DFT results

Formula; Symmetry; Case; Method; Remark; Result; expt.
Sc₂GaAlS₆; R3; neutral Ga-on-Sc antisite defect (Ga_Sc) (site 1 of 2), 30-atom cell; HSE06; -; "calculated largest gap near EF 2.277 eV; calculated energy gap between occupied and unoccupied states 2.277 eV"; -
MgO; Fm-3m; neutral O vacancy, 54-atom cell; AM05; -; "calculated largest gap near EF 2.506 eV; calculated energy gap between occupied and unoccupied states 2.506 eV"; undoped MgO (Fm-3m): band gap 7.8 eV
Cd2InGa3O8; R-3m; neutral Cd-on-Ga antisite, 28-atom cell; PBE0; doubtful: differences from other cells or methods may come from unequal k-meshes, smearings or other settings; "calculated largest gap near EF 1.377 eV; calculated energy gap between occupied and unoccupied states 0.669 eV; total magnetic moment per cell 1 μB; maximum atom-resolved spin moment 0.209 μB"; -
AgO₄I; I-42m; Se at the I position (Se_I), 1 in 4; PBE0; doubtful; "calculated largest gap near EF 1.464 eV; total magnetic moment per cell 0.005 μB; maximum atom-resolved spin moment 0.077 μB"; undoped AgO4I (I41/a): band gap 1.69 eV (direct)
LiO₄Br; -; S at the Br position (S_Br) in a sheet, 1 in 4; PBEsol; -; "calculated largest gap near EF 3.057 eV; calculated energy gap between occupied and unoccupied states 0.225 eV"; -
carbon; -; substitutional P dopant (P_C) in a sheet, 3.12% P; PBE0; -; "calculated largest gap near EF 1.422 eV; calculated energy gap between occupied and unoccupied states 1.422 eV; total magnetic moment per cell 1 μB; maximum atom-resolved spin moment 0.076 μB"; -
CsAuO; I4/mmm; -; PBEsol; -; "calculated largest gap near EF 1.198 eV; calculated energy gap between occupied and unoccupied states 1.198 eV"; -
HfGeSi4N8; Pm; neutral Ge-on-Si antisite (site 2 of 4), 42-atom cell; PBE0; -; "calculated largest gap near EF 4.917 eV; calculated energy gap between occupied and unoccupied states 4.917 eV"; -
AgSrN; P4₂/mmc; -; HSE06; -; "calculated largest gap near EF 1.004 eV; calculated energy gap between occupied and unoccupied states 1.004 eV"; -
LiSbTe2; R-3m; neutral Li-on-Sb antisite, under -1% of biaxial strain in the (0001) plane (on the ordered crystal's own axes), 28-atom cell; r²SCAN; -; "calculated largest gap near EF 1.194 eV; calculated energy gap between occupied and unoccupied states 0.000 eV"; -
MoSeTe; P-3m1; neutral Te-on-Se antisite defect (Te_Se), under +1.2% of biaxial strain in the (0001) plane (on the ordered crystal's own axes), 24-atom cell; r²SCAN; -; "calculated largest gap near EF 0.537 eV; calculated energy gap between occupied and unoccupied states 0.537 eV"; -
Ge₃Si₃N₈; P-6; -; PBE; -; "calculated largest gap near EF 3.000 eV; calculated energy gap between occupied and unoccupied states 3.000 eV"; -
dilithium peroxide; P-62m; -; r²SCAN; -; "calculated largest gap near EF 2.599 eV; calculated energy gap between occupied and unoccupied states 2.599 eV"; LiO (P63/mmc): optical gap 3.0 eV (powder, 295 K, UV/Vis diffuse reflectance)
MgZnGa₄O₈; F-43m; -; PBEsol; -; "calculated largest gap near EF 2.804 eV; calculated energy gap between occupied and unoccupied states 2.804 eV"; Zn0.5Mg0.5Ga2O4 (alloy, spinel, Fd-3m): optical gap 4.75 eV (single crystal, pseudo-direct, optical absorption)
HfZrGe₂O₈; I-4; neutral Ge-site vacancy (V_Ge) (site 1 of 2), 24-atom cell; HSE06@PBE; -; "calculated largest gap near EF 3.449 eV; calculated energy gap between occupied and unoccupied states 2.109 eV; total magnetic moment per cell 4 μB; maximum atom-resolved spin moment 0.430 μB"; -
zinc-blende CdSe; F-43m; In substituting for Cd, 1 in 16; RPBE; doubtful; calculated largest gap near EF 0.644 eV; undoped CdSe (sphalerite, F-43m): band gap 1.7 eV (300 K, direct)